Calculated properties

Within r²SCAN+rVV10, Ta4Nb3V (P4/mmm) is found to have a density of electronic states g(E) within roughly 0.2 eV on either side of the Fermi level of 1.433 states/eV per atom.
TiMo2Al9 (Fmmm) was studied in PET-OMAD-S (machine-learned potential), where its lowest zone-center optical phonon frequency (negative if imaginary) equals -41.61 1/cm.
tetragonal CaMg3Sc2Ag6 (I4mm, tetragonal) was studied in r2SCAN, where its E_f equals -0.23 eV/atom.
tetragonal ZrH2 was studied in r2SCAN, where its theoretical bandgap equals 0.00 eV.
cubic CaCu (Pm-3m, cubic) was studied in r2SCAN, where its density of electronic states g(E) within roughly 0.2 eV on either side of the Fermi level equals 0.720 states/eV per atom, its mean carrier speed at the Fermi energy equals 6.386 10⁵ m/s, its directionally averaged bare plasma frequency equals 6.548 eV and its ρ × λ (directional average) equals 8.766 10⁻¹⁶ Ω m².
Within PBEsol, monoclinic Fr2Li3IBr4 (Cm, monoclinic) is found to have an ω_max(Γ) of the simulation cell of 335.2 1/cm and an energy relative to the composition-weighted average of Fr2Li3I5 and Fr2Li3Br5 in their C2/m forms of 1.952 meV per atom.
TiCu2Pd (P4/mmm) was studied in PET-OMat-S (machine-learned potential) (remark: doubtful: the cell and its end members may not have kept one structure), where its energy relative to the composition-weighted average of TiPd3 and TiCu3 in their Pm-3m forms equals 10.81 meV per atom.
Within HSE06, cubic AcSCl (F-43m, cubic) is found to have a theoretical bandgap of 4.76 eV.
tetragonal Al5N4As (I-4m2, tetragonal) was studied in r2SCAN, where its lattice constant a equals 3.253 angstrom, its unit cell dimension c equals 23.20 angstrom, its density equals 3.597 g cm⁻³ and its average nearest-neighbor distance equals 1.964 angstrom.
Within rev-vdW-DF2, 1T-PdSe2 (at 15 GPa) (remark: without LO-TO splitting) is found to have a highest optical phonon frequency at Γ of 252 1/cm. Experiment gives PdSe2 (orthorhombic puckered pentagonal layered, Pbca) at ambient pressure a highest zone-centre phonon of 271.5 cm⁻¹ (300 K, Raman).
CaPtSn (P4/nmm) was studied in r2SCAN, where its E_f equals -0.82 eV/atom.
AgCu2Sn4 (R-3m) was studied in PBEsol, where its lowest zone-center optical phonon frequency (negative if imaginary) equals 57.38 1/cm.
Within r2SCAN, cubic TiNH (F-43m, cubic) is found to have an average volume per atom of 8.4 Å^3/atom.
Within PBEsol, monoclinic BaCaSnF8 (Cm, monoclinic) is found to have an ε(0) of 8.6.
CaCu2SiS4 (I-42m) (-0.8% uniaxial strain along [100]) was studied in LDA, where its lowest zone-center optical phonon frequency (negative if imaginary) equals 53.32 1/cm.
trigonal TlCdBiCl6 (P312, trigonal) was studied in AM05 (remark: doubtful: it includes the strain energy of another functional's geometry), where its E_f equals -1.00 eV/atom.
Within HSE06, ilmenite-type CaSnO3 (remark: without LO-TO splitting) is found to have a highest optical phonon frequency at Γ of 633 1/cm.
rhombohedral NaSbSe2 (R-3m, rhombohedral) (-0.75% biaxial strain in the (11-20) plane) was studied in PBEsol, where its lowest zone-center optical phonon frequency (negative if imaginary) equals 75.18 1/cm.
orthorhombic MgYAl4 (Immm, orthorhombic) was studied in SG4, where its density of electronic states g(E) within roughly 0.2 eV on either side of the Fermi level equals 0.366 states/eV per atom.
Within r2SCAN, cubic Mg2Ta2O7 (Fd-3m, cubic) (remark: doubtful) is found to have a direction-averaged hole mass mh (harmonic mean) of 1.656 m_0.
Within PBEsol, tetragonal BaMgGa3 (I-4m2, tetragonal) is found to have a lowest zone-center optical phonon frequency (negative if imaginary) of 79.60 1/cm, a phonon contribution to the basal-plane electrical resistivity at 300 K of 27.51 uOhm cm, a phonon-limited electrical resistivity ρc at 300 K of 44.15 uOhm cm, an EPC constant λ of 0.444 and an electronic MFP λe (T = 300 K) of 7.143 nm.
monoclinic Ba3SrAu2O4I2 (Cm, monoclinic) was studied in r2SCAN, where its lattice constant a equals 20.84 angstrom, its b-axis lattice constant equals 4.310 angstrom, its unit cell dimension c equals 7.483 angstrom, its density equals 6.029 g cm⁻³, its average nearest-neighbor distance equals 2.435 angstrom and its lattice angle β of the conventional cell equals 96.94 deg.
trigonal HfTi2SiC4 (P3m1, trigonal) was studied in PET-OMat-S (machine-learned potential), where its elastic constant C44 equals 45.02 GPa, its Poisson's ratio νH in the Hill approximation equals 0.362, its longitudinal sound velocity vl (polycrystalline) equals 6.338 km s⁻¹, its transverse elastic wave velocity in the polycrystal equals 2.950 km s⁻¹ and its elastic Debye temperature θD equals 418.5 K.
Within HSEsol, tetragonal Na2GeN2 (I4/mmm, tetragonal) (+0.75% biaxial strain in the (100) plane) (remark: without LO-TO splitting) is found to have a highest optical phonon frequency at Γ of 1003 1/cm.